ordered In0.75Al0.25Sb (space group I-42m, #121), Al on the In site, 4d position, fractional coordinates 0, 0.5, 0.25, optimal growth conditions for forming this defect
functional: r2SCAN+rVV10 with HSE06 band edges
defect formation energy of the 0 charge state for EF at the valence band edge: 0.05 eV

ScInO3 (space group R-3), Sn on In's site, in the growth that favours it most
functional: r2SCAN with HSE06 band edges
defect formation energy of the +1 charge state for EF at the valence band edge: -3.23 eV
defect formation energy of the -1 charge state for EF at the valence band edge: 5.44 eV

CaMg3GeN4 (space group Cm, #8), Mg vacancy defect, at (0.79, 0, 0.15), Wyckoff 2a
functional: r2SCAN with HSE06 band edges
zero-phonon transition energy for electron capture by the q = -1 defect: 1.18 eV
structural relaxation energy after a defect of charge -1 captures an electron: 0.52 eV
⟨ħω⟩ (e⁻ capture, initial q = -1): 57 meV
S (Huang–Rhys, lower bound) for e⁻ capture at q = -1: 9.0
classical barrier for nonradiative electron capture in the -1 charge state: 0.22 eV
vertical emission energy for radiative electron capture by the -1 state: 0.67 eV

MnAu (100) (space group P4/mmm, #123), outermost layer Au, subsurface Mn
functional: r²SCAN
work function Φ: 4.66 eV

BaCu2Te2 (210) (space group Pnma, #62), outermost layer Cu, subsurface Cu and Ba, from the bulk band edges
functional: r2SCAN+rVV10
valence band maximum below the vacuum level: 3.95 eV

YCu2Si2 (001) (space group I4/mmm, #139), outermost layer a half-occupied layer of Y, subsurface Si
functional: r²SCAN
outward displacement of the outermost Y atoms relative to the slab centre: -0.36 angstrom

aluminum tetraoxycarbide (space group Cmc2_1, #36), C interstitial
functional: r2SCAN with HSE06 band edges
FWHM at 300 K of the luminescence from hole capture by a centre of charge 0: 0.83 eV

Ba7Fe(BO3)6 (space group P-1, #2)
functional: r²SCAN
average volume per atom: 14.7 Å^3/atom

2H-MoTe2 (space group P63/mmc)
functional: r2SCAN+rVV10
average volume per atom: 25.7 Å^3/atom
expt.: volume = 24.96 Å³/atom (diffraction)

CuPt-ordered In0.5Ga0.5P (space group R3m, #160), Sn-for-In substitution
functional: r2SCAN with HSE06 band edges
E(+1/0) - E_VBM: 1.47 eV
E_CBM - E(+1/0): 0.01 eV

NaPrTiO4 (space group P4/nmm), (101) surface, ending in O (out of TiO) over Ti (out of TiO) and 2 O, from the bulk band edges
functional: HSE06
remark: 4f levels left out
EA: 1.89 eV

Co2AlSi2 (space group P-3m1, #164), isolated P impurity
functional: r²SCAN
remark: it replaces Al; with a chemical potential of -0.3 eV for the replaced atom
ΔH_sol (elemental solute reference): 0.03 eV

Sr3In2P4 (space group Pnnm, #58)
functional: r2SCAN+rVV10 with HSE06 band edges
p-type pinning level above the valence band edge: -0.23 eV
n-type Fermi-level limit below the conduction band edge: -0.50 eV

Y6W0.75Te0.25O12 (space group R-3, #148), randomly substituted solid solution
functional: r²SCAN
formation enthalpy: -3.57 eV atom⁻¹

Ba6Ga5N (0001) (space group R-3c, #167), outermost layer a half-occupied layer of N, subsurface Ga
functional: r²SCAN
mean in-plane tensile surface stress: -0.1 N/m

La4Se3 (space group R-3m, #166)
functional: r2SCAN+rVV10
average volume per atom: 31.0 Å^3/atom